DFT results

Task: estimate the SCAN result for WC-type tantalum monoarsenide.
Answer: energy of formation -0.55 eV/atom

Task: estimate the DFT-r2SCAN result for Th3Cd5 (Cmcm).
Answer: density 9.671 g/cm³, mean distance to the nearest neighbour 3.045 Å, lattice constant a 10.32 Å, lattice constant b 7.831 Å, lattice constant c 10.69 Å and mean distance from the Cd site to its first shell of neighbours 3.254 Å

In experiments on GeS0.5Se0.5 (alloy, Pnma), the smallest direct gap is 1.38 eV (polarised absorption and photoreflectance).
Q: What does HSE06@PBE give for tetragonal ordered GeS0.5Se0.5 (P4/nmm, no. 129)?
A: The calculated smallest direct gap is 0.953 eV.

Task: estimate the LAK result for RuNiPt2 (P4/mmm) (on the lattice of RuNiCu2).
Answer: density of states within about 0.2 eV of the Fermi level 1.075 states/eV per atom, mean Fermi velocity 3.257 10⁵ m/s, spin polarisation near the Fermi level -48.19 % and largest spin moment on one atom 1.436 μB

Q: What does DFT-r2SCAN give for In2GaPAs2 (P3m1)?
A: The bulk modulus is 64 GPa.

Task: estimate the EAM (force field) result for NiCu4Al2 (R3m) (remark: doubtful: it relaxed to a cell whose proportions differ from the given one's by over 8%).
Answer: elastic constant C44 19.73 GPa, Poisson's ratio (Hill average) 0.372, longitudinal speed of sound in a polycrystal 4.052 km/s, transverse speed of sound in a polycrystal 1.828 km/s and elastic Debye temperature 260.1 K

Q: What does DFT-PBEsol give for orthorhombic CuTaS3 (Pnma, no. 62) (+2.4% isotropic strain within the (001) plane)?
A: The mean electron mass is 1.08 m_e.

Task: estimate the DFT-PBEsol result for NbMoNi4Al2 (P4/mmm).
Answer: lattice constant a 4.153 Å, lattice constant c 5.900 Å, density 7.792 g/cm³, mean distance to the nearest neighbour 2.538 Å, shortest distance from Mo to its first shell of neighbours 2.529 Å and longest distance from Mo to its first shell of neighbours 2.529 Å

Q: What does DFT-PBEsol give for a sheet of InGaSeTe (+1.2% biaxial strain in its plane)?
A: The mean electron mass is 0.15 m_e.

Q: What does PW91 give for rhombohedral PdHfO3 (R-3, no. 148) (uniaxially strained by +3% along [0001])?
A: The density of states within about 0.2 eV of the Fermi level is 1.061 states/eV per atom.

Q: What does DFT-PBEsol give for orthorhombic ordered W0.5Mo0.5O3 (Cmcm, no. 63) ((001)-plane biaxial strain: -4.5%, cell clamped out of plane) (remark: doubtful)?
A: The shortest distance from Mo to its first shell of neighbours is 1.704 Å.

In the lab, TaSi2 (P6222) shows a formation enthalpy of -28.5 kcal/mol (hexagonal, 298 K).
Q: What does MACE-MPA-0 (machine-learned potential) give for hexagonal tantalum disilicide?
A: The energy of formation is -0.49 eV/atom.

Experiment gives unstrained SiO2 (P3221) a volume of 12.56 Å³/atom (diffraction).
Task: estimate the AM05 result for low quartz (silicon dioxide) (uniaxially strained by -2% along [0001]).
Answer: volume 12.2 Å³/atom

Task: estimate the DFT (LDA) result for rhombohedral Pb2ZrSnO6 (R3m, no. 160) (at 7.5 GPa).
Answer: mean electron mass 0.32 m_e

Q: What does DFT-r2SCAN give for ScBa2NbO6 (P4/mmm)?
A: The volume is 14.1 Å³/atom.

Task: estimate the DFT-PBE result for tetragonal Ba2CaSn3O9 (P4/mmm, no. 123) (with the lattice vectors of Ba2CaTi3O9).
Answer: mean distance to the nearest neighbour 2.146 Å and mean distance from the Sn site to its 6 nearest neighbours 1.993 Å